First-principles data

PBEsol+DMFT run on Fe5Ge (Cmmm) finished: maximum dynamically screened moment of a d shell in the paramagnetic state = 2.246 μB, largest instantaneous d-shell moment m_inst = 2.569 μB
DFT-LDA run on TiCrN2 (P4/mmm) finished: magnetization M = 0.54 Bohr magnetons per atom
DFT-LDA run on rock-salt ZrC (Fm-3m) finished: atomic volume = 12.4 Å^3/atom; vs experiment: volume 12.98 Å³/atom (298 K, diffraction)
r2SCAN meta-GGA run on HfTiNi6 (Cmmm) finished: theoretical bandgap energy = 0.00 eV
WC run on SnGe2Si (Pmm2) finished: density of states within about 0.4 eV of the Fermi energy = 0.063 states/eV per atom
DFT (PBEsol) run on TiNbSi2 (Pmc21) finished: atomic volume = 14.8 Å^3/atom
r2SCAN meta-GGA run on KIn2Br3 (Immm) finished: one-third of the trace of the high-frequency dielectric tensor = 4.380, static refractive index n(0) averaged over directions = 2.093
r2SCAN+D3(BJ)-ATM run on Rb2Ga2Br5Cl (P1) finished: theoretical bandgap energy = 3.65 eV
AM05 run on ZrTiO2 (P321) finished: theoretical bandgap energy = 0.00 eV
DFT (PBEsol) run on ScAlN2 (R-3m), at 2.5 gigapascals (remark: without LO-TO splitting) finished: ω_max(Γ) = 690 cm-1
PET-MAD-S 1.6 (machine-learned potential) run on W2SO5 (P4mm) finished: B0 = 52 GPa
r2SCAN meta-GGA run on Ca2SnTe2Se (C2/m) finished: conduction-band effective mass = 0.30 m₀
r2SCAN+rVV10 run on FeAuF6 (R-3), on the lattice of RuAuF6 finished: magnetization M = 0.38 Bohr magnetons per atom
LDA (VWN) run on CrS (chromium(II) sulfide) (P63/mmc) (remark: not the ground state) finished: magnetization M = 1.75 Bohr magnetons per atom
PET-OMAD-S (machine-learned potential) run on CsRb3K2As2 (P3m1), at 2 GPa finished: lowest Γ-point phonon frequency excluding acoustic modes (imaginary reported as negative) = 41.47 cm-1
PET-OMat-S (machine-learned potential) run on Mn2FePt9 (P-3m1) finished: Voigt–Reuss–Hill shear modulus = 76.14 GPa, Hill Young's modulus EH = 202.3 GPa, elastic constant C11 = 315.8 GPa, elastic constant C12 = 145.7 GPa, elastic constant C13 = 128.0 GPa, elastic constant C33 = 332.5 GPa
r2SCAN meta-GGA run on Na3Ba3AsSb2 (P-62m) finished: atomic volume = 34.0 Å^3/atom
DFT (PBEsol) run on LaCuGaAl2 (Imm2) finished: electrical resistivity at 300 K = 15.4 uOhm cm
r2SCAN meta-GGA run on YCu2Si (P63/mmc) finished: density of states within about 0.2 eV of the Fermi energy = 0.482 states/eV per atom
B1WC run on Mg3ZnSTe3 (R3m) finished: theoretical smallest valence-to-conduction band gap at the same k-point = 2.283 eV
PET-MAD-S 1.6 (machine-learned potential) run on Ti2TaCu6 (P6/mmm) finished: elastic constant C44 = 23.48 GPa, Voigt-Reuss-Hill Poisson ratio ν_VRH = 0.347, longitudinal wave velocity of the polycrystalline aggregate = 4.676 km s⁻¹, transverse acoustic velocity vT in polycrystalline form = 2.261 km s⁻¹, Debye temperature ΘD from the average sound velocity = 319.6 K
evGW0@r2SCAN run on LiCa2PSe (P4/mmm) finished: theoretical bandgap energy = 2.77 eV
PET-MAD-S 1.6 (machine-learned potential) run on GaAl2P2As (I-4m2) finished: B0 = 74 GPa
BEEF-vdW run on spinel CdGa2O4 (Fd-3m) finished: atomic volume = 12.1 Å^3/atom